Simulation summary

BC4CuN4 (space group P-43m), beryllium replacing boron by r²SCAN, against HSE06's band edges => defect's deepest level, from the nearer band edge 1.51 eV, defect's acceptor level, above the valence-band top 1.51 eV, defect's classical barrier to capture 2.91 eV, peak energy of the acceptor's emission 2.69 eV
zirconium tin oxide (ZrSn2O6) (space group P-31m), aluminum interstitial by a hydrogen-like model (on r²SCAN's band mass) (remark: a hydrogen-like estimate) => defect's donor level, below the conduction-band bottom 0.02 eV
tantalum telluride (TaTe3) (space group Cmcm), (010) surface by rev-vdW-DF2 => work function 5.01 eV
Ag2BaMnO8V2 (01-12) surface (space group P-3) by r²SCAN+U => adsorption energy of H on an anion -0.05 eV
Rh7As (space group Fm-3m) by r2SCAN => shear modulus 128 GPa, Young's modulus 329 GPa
Cu2GeMgSe4 (space group Pmn21) by an optimally tuned hybrid (PBE-based) => tuned share of exact exchange at short range 25.4 %, spread of the Wannier function that it's tuned on 4.12 Å²
titanium manganese silicide (Ti15MnSi16) (space group Cm) by r2SCAN => net moment 0.10 μB per atom
Cu2BeSnS4 (space group I-42m) by DD-RSH-CAM with spin-orbit coupling => theoretical excess of the least direct gap over the band gap by DD-RSH-CAM 0.00 eV
quadruple perovskite TmCu3Mn4O12 (space group Im-3), neutral O vacancy, O-rich by r2SCAN => defect formation energy 3.06 eV
Zr2V2C3 (space group C2/m), dilute Ge solute by r2SCAN => heat of solution of Ge on C's site 2.18 eV, heat of solution of Ge on C's site at saturation 3.41 eV, change of volume by one atom of Ge on C's site 11.9 Å³
Li4Mo3O8 (space group C2), (201) surface by r²SCAN+U+rVV10 => surface energy 0.98 J/m²
P2SiTc3Zr3 (space group P-62m) by r2SCAN => shear modulus 117 GPa, Young's modulus 297 GPa
AsIn3Se3 (space group Cm) by r²SCAN+rVV10 => volume 29.2 Å³ per atom
hafnium telluride (Hf3Te2) (space group I4/mmm) by vdW-DF-cx => energy of formation -0.62 eV per atom
alpha-O7Sr2V2 (space group P-1) by r2SCAN => density 4.04 g/cm³, energy above competing phases -33 meV/atom, cohesive energy 6.02 eV/atom
intermetallic WNi6Al (space group P4/mmm) by r2SCAN => net moment 0.00 μB per atom
barium magnesium nitride (Ba2MgN2) (space group I4/mmm) by HSE06 => theoretical band gap 0.53 eV
intermetallic Nb6Pd7 (space group R-3m) by r2SCAN => bulk modulus 201 GPa
tantalum molybdenum carbide (Ta2MoC3) (space group Immm) by r2SCAN => energy of formation -0.41 eV per atom
C2Ge2La5 (space group Pbam) by r²SCAN+rVV10 => theoretical band gap 0.00 eV
CaTi2N3 (space group P-3m1) by r2SCAN => net moment 0.00 μB per atom
sodium silver gadolinium bromide (Na2AgGdBr6) (space group C2) by r²SCAN+rVV10 (remark: the magnetic order is undecided) => net moment 0.70 μB per atom
intermetallic La5Pd5Cu2 (space group C2/m) by r2SCAN => density 7.97 g/cm³, energy above competing phases 41 meV/atom, cohesive energy 4.67 eV/atom, states at Fermi level 0.61 per eV per atom
InAlO2 (space group R-3m) by HSE06 => volume 11.7 Å³ per atom
AgIn3As2S2 (space group P-4m2), (001) surface by the study of adsorption in HSE06+D4 (starting from r²SCAN+rVV10's structures) => adsorption energy of CO by HSE06+D4 -0.18 eV
Ni2VGa (space group Fm-3m) by r2SCAN => shear modulus 47 GPa, Young's modulus 132 GPa
Nb6NiRh (space group Pm-3) by r2SCAN => shear modulus 87 GPa, Young's modulus 228 GPa
cesium tin oxide (CsSn4O8) (space group I4/m) by r2SCAN => mass that the first step gives off as O2 1.4 %
ordered MoSe0.5S1.5 (space group P63/mmc) by r²SCAN+rVV10 => shear modulus 38 GPa, Young's modulus 92 GPa
alpha-Ga2O3 (space group R-3c) by B3LYP => volume 9.9 Å³ per atom [experiment: Ga2O3 (C2/m): volume = 10.44 Å³/atom (273 K, diffraction)]
calcium thorium niobium oxide (CaThNb2O8) (space group C2) by r2SCAN => shear modulus 53 GPa, Young's modulus 139 GPa
silver magnesium gallium selenide (AgMgGaSe3) (space group Cm) by HSE06 => net moment 0.00 μB per atom